formula, symmetry, case, measured, functional, remark, result
Ti₄HfN₅, R-3m, "Ta-on-Hf substitution, substitution level 1/4", -, r²SCAN+SOC, doubtful: it includes the strain energy of another functional's geometry, substitution energy 1.48 eV
PdPt3S4, Fmmm, "neutral S vacancy, 24-atom cell, from the pure elements", -, DFT (LDA), doubtful: it includes the strain energy of another functional's geometry, formation energy 4.41 eV
CsCl-type TiRu, -, -, formation enthalpy -154 kJ/mol (calorimetry), SevenNet-0 (machine-learned potential), -, formation energy -0.79 eV per atom
Ga₂CO, P3m1, "neutral native Ga interstitial, 36-atom cell, chemical potentials of the pure elements", -, DFT (PBE), -, formation energy 1.97 eV